Computed values

When Pb2ZrSnO6 (#25) is calculated with HISS, the calculated VBM–CBM gap is 4.45 eV.
We ran vdW-DF2 on potassium niobate (KNbO3) (#99) (+3.6% shear deformation between [110] and [001]) (remark: doubtful) and found that its directionally averaged hole effective mass (harmonic mean) is 1.650 m0.
We ran HSE03 on V3Co (#223) and found that its calculated VBM–CBM gap is 0.00 eV.
We ran HSE06 on Ga5B3N7Sb (#156) and found that its DOS near EF (about ±0.4 eV) is 0.055 states/eV per atom.
When MgZrCd (#129) is calculated with PET-MAD-S 1.6 (machine-learned potential) (remark: doubtful: it relaxed to a cell whose proportions differ from the given one's by over 8%), the enthalpy of formation is -0.11 eV per atom.
We ran GFN1-xTB (tight binding) on Ga4AlInN6 (Cmmm) (-0.8% uniaxial strain along [001]) and found that its mean atomic volume is 11.3 Å3/atom.
We ran PET-OMat-S (machine-learned potential) on V10Ru (#12) (+2% (001) biaxial strain, out-of-plane dimension fixed) and found that its strain energy is 12.45 meV/atom and its half-trace of the in-plane stress tensor (compression negative) is 7.157 GPa.
When MgCdTeSe (#123) is calculated with r2SCAN, the lattice parameter a is 4.127 Å, the c is 5.797 Å, the mass density is 5.774 g/cc and the avg. NN distance rNN is 2.899 Å.
When L12 Ni3Sn (Pm-3m) (+1.2% uniaxial strain along [001]) is calculated with PET-OMat-S (machine-learned potential), the strain energy is 0.858 meV/atom and the uniaxial tensile stress (negative in compression) is 1.788 GPa.
Experiment gives unstrained SeO2 (P42/mbc) a volume of 14.58 Å³/atom (139 K, diffraction). When SeO2 (Pmc21) (+2% biaxial strain in the (010) plane) is calculated with r²SCAN+D3(BJ), the mean atomic volume is 14.4 Å3/atom.
We ran HSE06+D3(BJ) on C12H6Te6 (#15) and found that its calculated VBM–CBM gap is 1.26 eV.
We ran PBEsol on Hf2PdSi2 (#12) and found that its mean atomic volume is 16.4 Å3/atom.